DFT results

## bcc Li
PET-MAD-S 1.6 (machine-learned potential) results
volume: 21 Å³/atom
measured: volume = 21.61 Å³/atom (293 K, diffraction)

## trigonal GeSSe in No. 156
r²SCAN+D3(BJ)-ATM results
volume: 22 Å³/atom

## orthorhombic Ga2InN3 in No. 44
PBEsol results
volume: 13 Å³/atom

## tetragonal NbSr2InO6 in No. 123
PBEsol results
volume: 14 Å³/atom
measured: NbSr2InO6 (P21/c): volume = 13.35 Å³/atom (diffraction)

## hexagonal LiKTe2 in No. 194
PBE+D3(BJ) results
volume: 33 Å³/atom

## trigonal NiCoSe2 in No. 164, ε_biax = +2% in the (0001) plane
PBEsol results
volume: 15 Å³/atom

## NaCl-type SnTe
MACE-MPA-0 (machine-learned potential) results
volume: 33 Å³/atom
measured: volume = 31.45 Å³/atom (diffraction)

## EuGe2-type CaSi2
PBEsol results
volume: 21 Å³/atom
measured: volume = 22.25 Å³/atom (diffraction)

## rhombohedral AlTiN2 in No. 160
rev-vdW-DF2 results
volume: 11 Å³/atom

## TiSi3O8 in C2/m
PBE results
volume: 9 Å³/atom

## CsCl-type AgMg
PW91 results
volume: 18 Å³/atom
measured: volume = 17.64 Å³/atom (diffraction)

## rhombohedral Ga8P3NAs4 in No. 160, ε_biax = +0.75% in the (0001) plane
GFN1-xTB (tight binding) results
volume: 22 Å³/atom

## Co3Pd2Ni2 in R3m, +0.8% biaxial strain in the (0001) plane
PET-OMat-S (machine-learned potential) results
volume: 12 Å³/atom

## thortveitite-type Mg2As2O7 in C2/m, +1% biaxial strain in the (001) plane
SevenNet-0 (machine-learned potential) results
volume: 12 Å³/atom
measured: unstrained Mg2As2O7 (C2/m): volume = 11.77 Å³/atom (diffraction)

## tetragonal TiAl2PbO6 in No. 123, under 10 GPa pressure
SevenNet-l3i5 (machine-learned potential) results
volume: 10 Å³/atom

## orthorhombic GaCuSe2 in No. 31
PBEsol results
volume: 22 Å³/atom
measured: GaCuSe2 (I-42d): volume = 21.76 Å³/atom (293 K, diffraction)

## orthorhombic TiWHfN3 in No. 44
PBEsol results
volume: 10 Å³/atom

## CdPbSTe in R3m
TPSS results
volume: 36 Å³/atom

## cubic Te in No. 221, under 1 GPa pressure
r²SCAN results
volume: 32 Å³/atom
measured: Te (P3121) at ambient pressure: volume = 33.99 Å³/atom (diffraction)

## trigonal In2NP in No. 156
PET-OMat-S (machine-learned potential) results
volume: 21 Å³/atom

## orthorhombic RuOS in No. 65
vdW-DF-C09 results
volume: 13 Å³/atom

## tetragonal ZnGeS2 in No. 129, under 2 GPa pressure
rev-vdW-DF2 results
volume: 22 Å³/atom

## BiO2 in Fm-3m
PBE results
volume: 14 Å³/atom
measured: BiO2 (P21/m): volume = 23.80 Å³/atom (298 K, diffraction)

## rocksalt ZnO
vdW-DF-cx results
volume: 10 Å³/atom
measured: ZnO (P63mc): volume = 11.90 Å³/atom (293 K, diffraction)

## rocksalt HfN
rSCAN results
volume: 11 Å³/atom
measured: volume = 11.53 Å³/atom (diffraction)

## tetragonal Bi6InTl5 in No. 139
PET-OMAD-S (machine-learned potential) results
volume: 29 Å³/atom

## monoclinic TiZrHfN3 in No. 12, ε_biax = +0.5% in the (001) plane
PBEsol results
volume: 11 Å³/atom

## LaYSc2O6 in P4/mmm
PET-OMat-S (machine-learned potential) results
volume: 13 Å³/atom

## CrNb3S6 in P6322, +1.5% biaxial strain in the (10-10) plane
PET-OMat-S (machine-learned potential) results
volume: 18 Å³/atom

## orthorhombic LaAsTe in No. 62, ε_biax = +2.4% in the (001) plane
PET-OMat-S (machine-learned potential) results
volume: 30 Å³/atom
measured: unstrained LaAsTe (Pnma): volume = 28.05 Å³/atom (153 K, diffraction)

## NiSi in Pmmn, -2.25% uniaxial strain along [100]
LDA results
volume: 11 Å³/atom
measured: unstrained NiSi (Pnma): volume = 12.09 Å³/atom (diffraction)

## TaSiGeC in R3m
PW91 results
volume: 17 Å³/atom